Calculated properties

Within r2SCAN meta-GGA, MgPt2Cd (space group P4/mmm) is found to have a cell volume per atom of 16 Å3/atom.
Ni15P6Rh5Sc3 (space group R3m) was studied in DFT (PBEsol), where its cell volume per atom equals 12 Å3/atom.
Re3TcTh2 (space group P63/mmc) was studied in r2SCAN meta-GGA, where its cell volume per atom equals 20 Å3/atom.
spinel MgIn2O4 (space group Fd-3m) was studied in r2SCAN meta-GGA, where its cell volume per atom equals 13 Å3/atom.
BrI2Rb (space group Cm) was studied in r2SCAN+rVV10, where its cell volume per atom equals 43 Å3/atom.
PtRuZr4 (space group I422) was studied in DFT-LDA, where its cell volume per atom equals 19 Å3/atom.
Ac2O9Zr3 (space group Pmma) was studied in r2SCAN meta-GGA, where its cell volume per atom equals 15 Å3/atom.
Cl3I3La2 (space group P-6) was studied in HSE06+D3, where its cell volume per atom equals 30 Å3/atom.
Br6K3Sb (space group R-3) was studied in r2SCAN+rVV10, where its cell volume per atom equals 37 Å3/atom.
Within r2SCAN meta-GGA, SmAuS2 (space group R-3m) is found to have a cell volume per atom of 28 Å3/atom.
When CN2Pb (Pna21) is measured, the volume is 15.75 Å³/atom (diffraction). Within r2SCAN+rVV10, CN2Pb (space group P21/m) is found to have a cell volume per atom of 16 Å3/atom.
Within DFT (PBEsol), AlBe3Pd2Rh2 (space group P4/mmm) is found to have a cell volume per atom of 11 Å3/atom.
Within r2SCAN meta-GGA, PtY2 (space group Pnma) is found to have a cell volume per atom of 25 Å3/atom.
As measured, Cd3O10Se3 (P21) has a volume of 14.24 Å³/atom (293 K, diffraction). Within r2SCAN meta-GGA, Cd3O10Se3 (space group P21) is found to have a cell volume per atom of 14 Å3/atom.
Li25Lu6Ir5 (space group P4/mmm) was studied in r2SCAN meta-GGA, where its cell volume per atom equals 21 Å3/atom.
CaTc4P2 (space group Cmmm) was studied in r2SCAN meta-GGA, where its cell volume per atom equals 16 Å3/atom.